## RuPdCaSi₂ [I-4m2]
r²SCAN results
volume: 17 Å³ per atom

## CdBa₂As₂ [Cmc2₁]
r²SCAN+SOC results
volume: 33 Å³ per atom
experimental value: volume = 32.18 Å³/atom (150 K, diffraction)

## Mn₇Pd [Fm-3m], biaxial ε∥ = -2%, (001) plane
PBEsol results
remark: doubtful: the cells may be in different spin or electronic states, so their differences needn't come from the stated change
magnetic moment: 0.2 μB per atom

## Zn₁₀PtPd [C2/m]
PET-OMat-S (machine-learned potential) results
volume: 15 Å³ per atom

## TiZnN₂ [I-42d]
DD-PBE0 results
computed smallest direct gap: 3.553 eV

## Ag₅Pt₂ [C2/m]
AM05 results
density of states within about 0.2 eV of the Fermi level: 0.339 states/eV per atom

## CaIn2S3O [Cm]
PBEsol results
remark: without LO-TO splitting
highest zone-center phonon: 457 cm⁻¹

## Ru3Ni [Pmm2]
BLYP results
volume: 14 Å³ per atom

## TaCs₂OI₄Br [I4mm]
LDA results
remark: doubtful
hole mass (harmonic mean over directions): 0.771 m_e

## Al₂ScRb₃Sb₃H₃ [R3]
PET-OMat-S (machine-learned potential) results
volume: 29 Å³ per atom

## Ti4Al3 [P6/mmm], +3% shear strain between [1-100] and [0001]
LDA results
density of states within about 0.2 eV of the Fermi level: 0.612 states/eV per atom
energy relative to the unstrained cell: 4.090 meV/atom
shear stress: 2.812 GPa

## ZnTe [F-43m], +0.8% uniaxial strain along [111]
bond-order (force field) results
volume: 27 Å³ per atom
experimental value: unstrained ZnTe (F-43m): volume = 28.22 Å³/atom (diffraction)

## Hf2TiMnAl3 [P6mm]
PBEsol results
energy of mixing from Hf2Ti2Al3 and Hf2Mn2Al3 in the P6/mmm structure: -18.59 meV/atom
Poisson's ratio (Hill average): 0.214
longitudinal speed of sound in a polycrystal: 5.260 km/s
transverse speed of sound in a polycrystal: 3.172 km/s
elastic Debye temperature: 411.6 K

## FrYTe2 [P63/mmc]
HSE06 results
computed band gap: 2.1 eV

## Ag₃PS₄ [P-43m], biaxial ε∥ = +1.5%, (111) plane
mBJ results
computed band gap: 1.1 eV
experimental value: unstrained Ag3PS4 (Pmn21): band gap = 2.43 eV (powder, diffuse reflectance)

## Al₆CuAuBa₂ [R-3m]
PET-OMat-S (machine-learned potential) results
formation energy: -0.2 eV per atom

## TiSiC₂ [R3m], biaxial ε∥ = +1%, (0001) plane
r²SCAN results
lattice constant a: 3.216 Å
lattice constant c: 31.81 Å
density: 3.497 g/cm³
mean distance to the nearest neighbour: 1.941 Å
shortest distance from Si to its first shell of neighbours: 1.883 Å
longest distance from Si to its first shell of neighbours: 1.953 Å

## MoSTe [Cm], uniaxially strained by +3% along [010], zero transverse strain
r²SCAN+D3(BJ) results
mean distance to the nearest neighbour: 2.505 Å
shortest distance from Mo to its first shell of neighbours: 2.379 Å
longest distance from Mo to its first shell of neighbours: 2.736 Å

## CoIr₃ [Pm-3m], at the lattice parameters of Ir₃Rh
HSE06 results
lowest optical phonon at the zone centre (negative if imaginary): 110.1 cm⁻¹

## In₂Ag₃Ni [P-3m1]
HSE06 results
formation energy: 0.0 eV per atom

## CuNi₃Mn₂ [P4/mmm]
PBEsol results
longitudinal speed of sound in a polycrystal: 5.961 km/s
transverse speed of sound in a polycrystal: 3.293 km/s
elastic Debye temperature: 493.0 K

## ZnLiNaGeSe₄ [Pc]
PBEsol results
mean distance from Li to its 4 nearest neighbours: 2.607 Å
mean distance from Na to its 4 nearest neighbours: 2.796 Å

## ordered PbS₀.₂Se₀.₂Te₀.₆ [R3m]
PET-MAD-S 1.6 (machine-learned potential) results
shear modulus (Hill average): 22.57 GPa
Young's modulus (Hill average): 57.71 GPa
Poisson's ratio (Hill average): 0.278
longitudinal speed of sound in a polycrystal: 3.054 km/s
transverse speed of sound in a polycrystal: 1.693 km/s
elastic Debye temperature: 176.4 K

## Li12SbAs3 [Pm-3m]
r²SCAN results
volume: 15 Å³ per atom

## Bi₃Pd₂Fe₂Zr₄Sb [C2], at the lattice parameters of Zr₄Fe₂Ni₂Bi₃Sb
PET-OMat-S (machine-learned potential) results
lowest optical phonon at the zone centre (negative if imaginary): 85.44 cm⁻¹

## BeH₂ [I-42d], under uniaxial strain of -1.2% in the [100] direction
GW (G₀W₀@HSE06) results
computed smallest direct gap: 9.032 eV

## hcp Ru [P63/mmc], +3% uniaxial strain along [0001]
EAM (force field) results
lowest optical phonon at the zone centre (negative if imaginary): 186.6 cm⁻¹

## Ga₂In₂NSb₃ [P3m1], +1.2% shear, axes [11-20] and [0001]
r²SCAN results
remark: without LO-TO splitting
highest zone-center phonon: 508 cm⁻¹

## MgCN2 [R-3m]
MACE-MPA-0 (machine-learned potential) results
volume: 12 Å³ per atom

## BaSrMo2O8 [Pm]
PBEsol results
remark: doubtful
electron effective mass: 5.21 electron masses

## ZrRuZnIn [F-43m], on the lattice of ZrCoZnIn
LDA results
density of states within about 0.2 eV of the Fermi level: 0.802 states/eV per atom
mean Fermi velocity: 3.241 10⁵ m/s

## MgLuNO [P4/mmm], biaxial ε∥ = +3%, (110) plane
r²SCAN results
energy relative to the unstrained cell: 23.71 meV/atom
mean in-plane stress, positive in tension: 9.911 GPa